{"formula": "intermetallic Mn3Fe3GaBi", "sg": "P-6m2, hexagonal", "xc": "GGA-PBE", "volume per atom [Å³/atom]": 13.5}
{"formula": "SiGe", "sg": "Ama2", "case": "+1.6% uniaxial strain along [100]", "xc": "DFT-LDA", "volume per atom [Å³/atom]": 21.3}
{"formula": "ordered In0.125Ga0.5Al0.375Sb", "sg": "R3m, rhombohedral", "case": "+1.2% isotropic strain within the (10-10) plane", "xc": "GGA-PBEsol", "volume per atom [Å³/atom]": 30.1}
{"formula": "InIO3", "sg": "P63, hexagonal", "xc": "MACE-MPA-0 (machine-learned potential)", "volume per atom [Å³/atom]": 15.4}
{"formula": "SrIn2SbP", "sg": "P63mc", "xc": "GGA-PBE", "volume per atom [Å³/atom]": 31.0}
{"formula": "2H-PbI2", "sg": "P-3m1", "xc": "DFT-LDA", "volume per atom [Å³/atom]": 39.1, "observed": "volume = 41.79 Å³/atom (diffraction)"}
{"formula": "Ba2PbSnO6 (barium lead tin oxide)", "sg": "P4/mmm, tetragonal", "xc": "MACE-MPA-0 (machine-learned potential)", "volume per atom [Å³/atom]": 15.6}
{"formula": "RuCo2NiSi8 (ruthenium cobalt nickel silicide)", "sg": "Pmmm, orthorhombic", "case": "+0.75% isotropic strain within the (001) plane", "xc": "GFN1-xTB (tight binding)", "volume per atom [Å³/atom]": 14.7}